In the lab, MgZnO2 (alloy, P63mc) shows a band gap of 4.5 eV (film). With GW (G0W0 from PBE), we obtain for MgZnO2 [P-4m2] (under biaxial strain of -2% in the (001) plane) a calculated smallest direct gap of 3.606 eV.
With HSE06@PBE, we obtain for HfGe2Si3N8 [C2] (-2% biaxial strain in the (001) plane) a calculated smallest direct gap of 3.268 eV.